compound, symmetry, case, measured, theory, remark, result
BaIr₂Ge₂, I4/mmm, -, -, DFT (r2SCAN), -, volume 21.4 Å³ per atom
Y₃BiO₄Br₄, P4mm, -, -, DFT (r2SCAN), -, net magnetic moment 0.00 μB per atom
PbMgI₄, P-3m1, -, -, r2SCAN+rVV10, -, formation energy -0.96 eV per atom
orthorhombic CsPbBr3, Pnma, -, -, r2SCAN+rVV10, -, net magnetic moment 0.00 μB per atom
Lu3InC, Pm-3m, -, -, DFT (r2SCAN), -, density 10.07 g/cm³; energy above competing phases -196 meV/atom; cohesive energy 5.31 eV/atom; states at Fermi level 0.07 per eV per atom
Ni₅Al₄Si₆, I-4, spin polarization neglected, -, DFT (r2SCAN), -, volume 13.5 Å³ per atom
Th₁₆As₂O₂₉, I-42m, spin polarization neglected, -, DFT (r2SCAN), -, density 9.56 g/cm³; cohesive energy 7.74 eV/atom
β-MnO₂, -, -, -, r2SCAN+U, -, net magnetic moment 0.00 μB per atom
In₃Te₂Se₂, R-3m, -, -, r2SCAN+rVV10, -, density 6.44 g/cm³; energy above competing phases 37 meV/atom; cohesive energy 3.12 eV/atom; states at Fermi level 0.18 per eV per atom
LaPt₂Si₂(111), P4/nmm, -, -, DFT (r2SCAN), -, work function 3.98 eV
PdRhTe₂, Pmma, -, -, DFT (r2SCAN), -, density 9.20 g/cm³; cohesive energy 3.87 eV/atom; states at Fermi level 0.692 per eV per atom
TiRe₂Os₃C₂, P-6m2, -, -, DFT (PBEsol), -, volume 12.0 Å³ per atom
AcNi₄B, P6/mmm, -, -, DFT (r2SCAN), -, volume 13.4 Å³ per atom
RbTa₂PS₂(0001), P6₃/mmc, -, -, r2SCAN+rVV10, -, surface energy 0.49 J/m²
orthorhombic GeS(100), -, -, "GeS (orthorhombic (GeS-type, Pnma)): ionisation energy = 5.7 eV (photoemission)", r2SCAN+rVV10, -, ionization potential 5.07 eV
Cs₂SnCl₄, I4/mmm, -, -, hybrid DFT (HSE06), -, calculated least direct gap 1.97 eV
PbIF, P4/nmm, -, "volume = 26.33 Å³/atom (293 K, diffraction)", vdW-DF-cx, -, volume 25.9 Å³ per atom
"hBN with C on B(0,1) N(-1,-1) at (−0.5, −0.5)% strain", -, -, -, r2SCAN Berry phase and orbital centroids, -, Stark dipole 12.0 D
Rh3TlC, Pm-3m, (100) surface, -, DFT (r2SCAN), "on the Rh2C side of (100), nearest to Rh", barrier to splitting adsorbed H2 in r2SCAN 0.11 eV; transition-state energy for splitting H2 in r2SCAN -0.24 eV; energy of H2's fragments side by side in r2SCAN -0.45 eV
antifluorite Li₂Se, -, -, -, r2SCAN+rVV10, -, net magnetic moment 0.00 μB per atom
Ra(OH)₂, C2, -, -, hybrid DFT (HSE06), -, calculated band gap 5.45 eV
Ti₃Nb₂Ga₂C₄, R-3m, spin polarization neglected, -, DFT (r2SCAN), -, formation energy -0.76 eV per atom
monoclinic Tm₂(CN₂)₃, -, -, -, DFT (r2SCAN), -, volume 12.1 Å³ per atom
"magnesium-doped GaN with a dopant concentration of 10^19 cm⁻³, annealed at 800 °C after growth at 1250 °C, an anion share of 0.9 and a hydrogen partial pressure of 10^−2 bar", -, -, -, VASP (PBEsol), "hydrogen from H2 or its compound with the anion, whichever gives it the lower chemical potential", acceptor level 0.218 eV
sodium-doped SnS (10^19.43 cm⁻³) codoped with lead (10^19.4 cm⁻³) and grown at T = 300 °C with anion share 1, -, -, -, our DFT code (r2SCAN), an upper limit, log10 of the compensating charge per cm³ 12
CuI doped to 10^15.1 cm⁻³ with sulfur and grown at 350 °C with the anion chemical potential a fraction 1 of the way from the anion-poor to the anion-rich limit, -, -, -, VASP (PBEsol with hybrid band edges), -, log10 of the holes per cm³ 19.48; log10 of the compensating charge per cm³ 17.88; log10 of the solubility per cm³ 19.16; supersaturation -0.289 eV
Cs2GaF5, P4/mmm, -, -, NEVPT2, -, energy of Cr³⁺'s ⁴T2 band 1.88 eV; energy of Cr³⁺'s ⁴T1(F) band 2.96 eV
TcAuAl₂, P4/mmm, -, -, DFT (r2SCAN), -, calculated band gap 0.00 eV
HfTi₄Te₄, I4/m, -, -, DFT (r2SCAN), -, formation energy -0.75 eV per atom
PbCdI3, P-31m, -, -, r2SCAN+rVV10, -, formation energy -0.54 eV per atom
"Si: silicon with 2 P added and 1 Si removed, structure 9bf8d1", -, -, -, our DFT code (PBEsol), -, energy from the start -0.40 eV
LaCu₂Ge₂, I4/mmm, -, -, r2SCAN+rVV10, -, net magnetic moment 0.00 μB per atom